## InGaZnO$_4$ (amorphous, low density, 5.53 g/cm³), Ga atom (bonded to 4 O; 3.84 Å from the defect) at interstitial H (charge -1; as a hydroxyl; nearest metals Ga at 2.4 Å, Zn at 2.5 Å, Zn at 2.5 Å, Zn at 2.9 Å and Ga at 3.1 Å)
LAK on r2SCAN geometries results
remark: such values missed their lab check; a learned potential made the glass; it may ionize in a larger cell; metals trap two of the electrons, and in HSE06 such forms are almost never as stable as charge +1; includes a lasting rearrangement of the glass; the sign means little, as η is near 1
quadrupole coupling C_Q of ⁷¹Ga: 13.2 MHz

## quartz (SiO$_2$) in P3$_2$21, (N$_{\mathrm{O}}$ + Ge$_{\mathrm{Si}}$) complex, charge 0, spin 1/2, about C1 symmetry, nucleus: O with 1 Si at 1.61 Å and 1 Ge at 1.73 Å, 2.84 Å from the atom with the most spin
r2SCAN on HSE06 geometries results
quadrupole coupling eQVzz/h of ¹⁷O: -6.20 MHz
net spin on the atom (in its Voronoi cell): 0.021 electrons

## hexagonal Pt$_3$Nb$_5$O in P6$_3$/mcm, geometry optimized at the r²SCAN level
r2SCAN with spin–orbit coupling + Boltzmann transport with a constant mean free path results
remark: not checked against measurements
transverse orbital magnetoresistance Δρ/ρ (averaged over three axes, with field times mean free path at 100 T nm): 3.7 %
transverse orbital magnetoresistance Δρ/ρ (averaged over three axes, with field times mean free path at 1000 T nm): 90 %
longitudinal orbital magnetoresistance Δρ/ρ (averaged over three axes, with field times mean free path at 100 T nm): 1.6 %
longitudinal orbital magnetoresistance Δρ/ρ (averaged over three axes, with field times mean free path at 1000 T nm): 29 %

## H interstitial in amorphous Ga-Zn-O (Ga:Zn = 1:2), sample #2, 156 atoms
HISS + transition-state theory with r2SCAN prefactors results
remark: a learned potential made the glass; the activation energy is too high, to judge by measurements
log10 of the defect's diffusivity in cm²/s (charge +1, at 100 °C): -23.2
log10 of the defect's diffusivity in cm²/s (charge +1, at 200 °C): -18.7
log10 of the defect's diffusivity in cm²/s (charge +1, at 300 °C): -15.8
log10 of the defect's diffusivity in cm²/s (charge +1, at 400 °C): -13.7

## intermediate in the aqueous cleavage of the Si-Si bond of Si(OH)3-SiH3 (a cluster model of silicon) by F⁻, 1 further explicit water, etchant at 1 mol/L, associative path; at this point: adduct
ωB97M-V/SMD//B3LYP-D4 results
Si-Si Wiberg bond order (bond to the leaving group): 0.85
intrinsic atomic orbital charge on the central Si: 1.57 e
intrinsic atomic orbital charge on the leaving Si: 0.24 e
Si-F Wiberg bond order (new bond): 0.42

## the aqueous reaction HF + SiH(SiH3)2(SiH2OH) → SiH2F(OH) + SiH2(SiH3)2, undissociated molecules at 1 mol/L in pure water, no explicit solvent
PBE0-D3(BJ)/SMD//B3LYP-D4 results
remark: checked against only a few measurements; the continuum hydrates HF too weakly
Gibbs energy of reaction at 25 °C: -119.9 kJ/mol

## InP in F-43m, antiphase boundary on (110), after sliding sideways from the ideal structure, under 2% compressive biaxial strain in the plane
PBEsol on r2SCAN geometries results
remark: not checked against measurements
fault energy: 409 mJ/m²

## a 5-layer stack of MoS2 in AbA BcB CbC BcB AbA stacking, sites lettered from the bottom, anions in capitals
HSE06 on r2SCAN+rVV10 geometries results
remark: not checked against measurements
conduction band minimum relative to the vacuum above (at K): -4.214 eV
share of the conduction band minimum on layer 1 from the bottom: 50 %
share of the conduction band minimum on layer 2 from the bottom: 0.00 %
share of the conduction band minimum on layer 3 from the bottom: 0.00 %
share of the conduction band minimum on layer 4 from the bottom: 0.00 %
share of the conduction band minimum on layer 5 from the bottom: 50 %

## CrB-type VB in Cmcm
rev-vdW-DF2 results
volume: 9.0 Å³ per atom
observed: volume = 9.16 Å³/atom (295 K, diffraction)

## Ge-for-Se substitution in a freestanding monolayer of InSe
rev-vdW-DF2 results
remark: a lower bound, as the guest's own compounds aren't counted; not checked against measurements
formation energy when neutral (In-rich, with Ge from diamond-structure Ge): 1.68 eV
formation energy when neutral (Se-rich, with Ge from diamond-structure Ge): 2.56 eV

## the gas-phase ligand exchange Pt(MeCp)(CH3)3 + AlCl3 → Pt(MeCp)(CH3)2Cl + Al(CH3)Cl2
ωB97X-D3(BJ) results
Pt-Cl distance (new bond in the first product): 2.32 Å
Pt-Cl Mayer bond order (new bond in the first product): 0.79
Hirshfeld charge on the Pt in the first product: 0.49 e
Al-C distance (new bond in the second product): 1.93 Å
Al-C Mayer bond order (new bond in the second product): 1.13
Hirshfeld charge on the Al in the second product: 0.56 e

## imidazole adsorbed on β-Si3N4(0001) with 6.0 F and 6.0 NH per nm², 0.67 intact molecules per nm²
RPBE-D3//r2SCAN+rVV10 results
remark: not checked against measurements
adsorption energy (negative if bound): -0.51 eV